Calculated properties

At the GGA-PBEsol level, Zr4Ru3Rh (space group Amm2) shows an electronic DOS in a window of about ±0.4 eV centered on the Fermi energy of 0.578 states/eV per atom and a maximum zone-centre phonon frequency ω_max of the modelled cell of 241.2 cm^-1. At the HSE level, antimony on the niobium site in AlNb2C MAX phase (space group P6_3/mmc) (1 of 16 replaced) shows an electronic DOS in a window of about ±0.4 eV centered on the Fermi energy of 0.311 states/eV per atom. According to rev-vdW-DF2, a (110) film of Ba2MgAu (about 8 Å thick (on the ordered crystal's own axes), with Cu for the outermost Au) has a computed band gap Eg of 0.0 eV. According to HSE, HgInAu4Ag2Mg4 (space group P2/m) has an average volume per atom of 18 Å³/atom. At the HSE level, a neutral palladium vacancy in PdKRbBr4 (space group Pmmm) (supercell size: 28 atoms, reference: pure elements) (remark: doubtful: it includes the strain energy of another functional's geometry) shows an E_f of 3.4 eV. According to HISS, the (100) surface of CaCu2Al2 (space group I4/mmm) (6.2 Å film) (remark: doubtful: it includes the strain energy of another functional's geometry) has a surface energy of 1.1 J m-2. At the HISS level, manganese on the palladium site (10-fold site) in a sheet of SnPd5Se2 (1 of 20 replaced) (remark: doubtful) shows a WF of 5.4 eV. At the HSE level, the (100) face of AlVO3 (space group P2_1/m) (slab thickness = 9.8 Å) (remark: not the ground state) shows a surface energy of 1.5 J m-2. According to r2SCAN+D3(BJ)-ATM, the (100) surface of α-V2O5 (space group Pmmn) (3.5 Å film) has a surface energy of 0.6 J m-2. At the GGA-PBEsol level, the (110) surface of VCo3Ga2 (space group P4/mmm) (7.6 Å film) shows an electronic DOS in a window of about ±0.2 eV centered on the Fermi energy of 1.046 states/eV per atom. According to r2SCAN+D3(BJ)-ATM, Na substituting for Zn (site 2 of 8) in ZnS (space group P3m1) (1 in 24) has a ΔE_sub of 1.4 eV. According to r²SCAN, the (101) surface of La2Rh2Pd (space group P4/mbm) (12.0 Å film) (remark: doubtful: the cells may differ in a second way, such as a distortion that only some of them made, so their differences needn't come from the stated change) has a surface energy of 1.0 J m-2. According to HSE, silver on the silicon site in Zn2SiO4-II (1 of 8 replaced) has a ΔE_sub of 13.2 eV. According to HSE, the (110) face of PtCo4Ir3 (space group P4mm) (slab thickness = 3.7 Å) (remark: doubtful) has an electronic DOS in a window of about ±0.2 eV centered on the Fermi energy of 0.414 states/eV per atom. At the GGA-PBEsol level, zirconium on the platinum site in Pt3Co (space group Pm-3m) (1 of 24 replaced) shows a ΔE_sub of -2.5 eV. At the rVV10 level, Sb substituting for Si in UOs2Si2 (space group Fmmm) (1 in 16) (remark: doubtful: it includes the strain energy of another functional's geometry) shows a ΔE_sub of 2.3 eV. According to r²SCAN, the (010) face of Mo5V6Ti (space group Cmmm) (slab thickness = 19.4 Å) has an electronic DOS in a window of about ±0.2 eV centered on the Fermi energy of 1.049 states/eV per atom. According to r²SCAN, the (100) face of AuTaHf (space group P4/nmm) (slab thickness = 5.1 Å) has an electronic DOS in a window of about ±0.2 eV centered on the Fermi energy of 0.927 states/eV per atom. At the MACE-MPA-0 (machine-learned potential) level, Ba2Ga2O5 (space group C2/m) shows a formation energy per atom of -2.3 eV atom⁻¹. At the r2SCAN+rVV10 level, nitrogen on the oxygen site (site 3 of 4) in ordered Sn0.25Ge0.75O2 (space group Pmmm) (1 of 32 replaced) shows a net μ_spin per cell of 1 Bohr magnetons and a highest spin magnetic moment among all atomic sites of 0.678 Bohr magnetons. According to rVV10, Sn substituting for Sb (site 2 of 2) in GeSbF5 (space group P1) (1 in 4) (remark: doubtful) has a highest spin magnetic moment among all atomic sites of 0.217 Bohr magnetons. At the GGA-PBEsol level, Cr6N2AsP (space group I-42m) (remark: doubtful) shows a formation energy per atom of -0.5 eV atom⁻¹. According to HSE, the (100) face of Zn2CuAg (space group I-4m2) (slab thickness = 7.4 Å) (remark: doubtful) has a WF of 4.2 eV. At the HSE level, Y4Se3O2 (space group C2/m) shows an electronic DOS in a window of about ±0.4 eV centered on the Fermi energy of 0.263 states/eV per atom. According to r2SCAN+rVV10, a neutral antimony vacancy (4-fold site) in Ni4La2MgSb3 (space group P-4m2) (supercell size: 30 atoms, reference: pure elements) has an E_f of 4.3 eV. At the HSE level, tellurium on the sulfur site (next to 3 Cd and 1 Mg) in ordered Mg0.2Cd0.8S (space group I-4) (5% Te-doped) shows a computed widest DOS gap near the Fermi level EF of 2.385 eV and a computed gap between the highest occupied and lowest unoccupied levels of 2.385 eV. At the r²SCAN level, boron on the nitrogen site in δ-WN (space group P-6m2) (3.7% B-doped) shows a unit-cell parameter a of 2.861 Å, a c lattice constant of 2.881 Å, an avg. dopant–NN distance (6 neighbors) of 2.197 Å and a volumetric strain based on volume per atom of 0.325 %. According to GGA-PBEsol, Pt7Co (space group Fm-3m) has an electronic DOS in a window of about ±0.4 eV centered on the Fermi energy of 1.336 states/eV per atom, a spin polarization near the Fermi level of -31.42 % and a highest spin magnetic moment among all atomic sites of 2.112 Bohr magnetons. According to vdW-DF-cx, a neutral Cd vacancy in CdGa2O4 (space group P-42m) (28-atom cell) has a computed widest DOS gap near the Fermi level EF of 1.241 eV and a computed gap between the highest occupied and lowest unoccupied levels of 0.430 eV. Experiment gives undoped CdGa2O4 (Fd-3m) a band gap of 3.5 eV (powder, diffuse reflectance). According to HSE12, the (11-20) face of LuFrS2 (space group P6_3/mmc) (slab thickness = 4.0 Å) has a computed direct gap Eg,dir of 4.080 eV. According to r2SCAN+rVV10, ruthenium on the vanadium site in mcbirneyite (V2Cu3O8) (1 of 4 replaced) has a net μ_spin per cell of 5 Bohr magnetons and a highest spin magnetic moment among all atomic sites of 0.654 Bohr magnetons. According to PET-OMat-S (machine-learned potential), the (110) face of IrZrHf2N (space group Cmcm) (slab thickness = 12.4 Å) has a surface energy of 1.8 J m-2.